First-principles data

At the SCAN level, In2Al5As7 (I-4m2) shows a calculated energy gap of 1.49 eV.

When unstrained O2Ti (anatase, I41/amd) is measured, the highest zone-centre phonon is 639 cm⁻¹ (powder, Raman). According to PET-MAD-S 1.6 (machine-learned potential), anatase O₂Ti (I4₁/amd) ((001)-plane biaxial strain: +1%) (remark: without LO-TO splitting) has an ω_max(Γ) of 579 1/cm.

At the GFN1-xTB (tight binding) level, SnGe6Pb (Pm) shows a modulus of rigidity (Hill average) of 23.91 GPa and a Young's modulus (Voigt–Reuss–Hill average) of 63.39 GPa.

According to SCAN, Hf4CN3 (C2/m) (C2/m order with 46% unlike pairs) (remark: doubtful: it includes the strain energy of another functional's geometry) has an enthalpy of formation of -1.81 eV atom⁻¹.